At the r²SCAN level, NaV8S10 (Pmm2) (remark: the magnetic order is undecided) shows a highest magnetic moment on any atom of 2.14 Bohr magnetons, a magnetisation μ0M of 0.00 T and an E(lowest non-FM order) − E(FM) of -120 meV per magnetic atom. At the r²SCAN level, ZrGa3 (#139) shows a volume of 17.1 Å³ per atom. At the r²SCAN level, GaAsO3 (#62) shows a magnetic moment per atom of 0.00 μB/atom. According to r2SCANh, MgBeGeO4 (#62) has a volume of 9.1 Å³ per atom. At the r²SCAN level, LaRhAs (I41md) shows an E_form of -1.29 eV atom⁻¹. According to r²SCAN, Ca6FeCrN6 (P-6) has a shear elastic modulus of 51 GPa and an elastic modulus (E) of 126 GPa. At the r²SCAN level, Ir31Cu (Pm-3m) (no spin) shows a volume of 14.1 Å³ per atom. According to r²SCAN, IrInP6 (110) (#201) has a surface energy per unit area of 0.81 J m-2. At the r2SCAN+U+rVV10 level, TlCa7W8O32 (P-4) shows a highest magnetic moment on any atom of 0.26 Bohr magnetons, a magnetisation μ0M of 0.00 T and an E(lowest non-FM order) − E(FM) of -8 meV per magnetic atom. At the HSE06+D3 level, alpha-BiB3O6 (C2) shows a magnetic moment per atom of 0.00 μB/atom. At the r2SCAN+rVV10 level, ZnInGa2As3Te (010) (#7) shows an electron affinity at the semilocal level of 4.23 eV and a semilocal IP of 5.00 eV. At the r²SCAN level, Sr3ScIrO6 (R-3c) shows an E_form of -2.80 eV atom⁻¹. At the HSE level, Ba4Sc2Si2O11 (#166) shows a calculated min. direct gap of 5.91 eV, a mass per unit volume of 5.28 g/cm^3 and an energy relative to competing phases of 14 meV per atom. At the r2SCAN+rVV10 level, KSc3Te4 (#166) shows a volume of 28.7 Å³ per atom. According to HSEsol, In16SnSe8S15 (#8) has a calculated energy gap of 1.70 eV. According to r²SCAN, the (10-10) surface of CaPd4Al (P6/mmm) has a surface energy per unit area of 1.32 J m-2. At the r2SCAN+D4 level, B3ON2F (Pnma) shows a shear elastic modulus of 35 GPa and an elastic modulus (E) of 87 GPa. According to r²SCAN, M′-NdTaO4 has an E_form of -3.50 eV atom⁻¹. According to r²SCAN, Pt3Cd7 (#146) has a calculated energy gap of 0.00 eV. At the r2SCAN+rVV10 level, NiPdP4 (P2/c) shows a magnetic moment per atom of 0.00 μB/atom. At the r²SCAN level, Na2Zn2O3 (#96) shows a volume of 12.7 Å³ per atom. Measurements on Na2Zn2O3 (P21/c) find a volume of 12.91 Å³/atom (diffraction). According to r²SCAN, Ir8Zn4GaSi3 (#1) has an E_form of -0.47 eV atom⁻¹. At the r²SCAN level, Hf5TaC4 (C2/m) shows a magnetic moment per atom of 0.00 μB/atom. According to r²SCAN, wolframite-type ScNbO4 (#13) has a magnetic moment per atom of 0.00 μB/atom.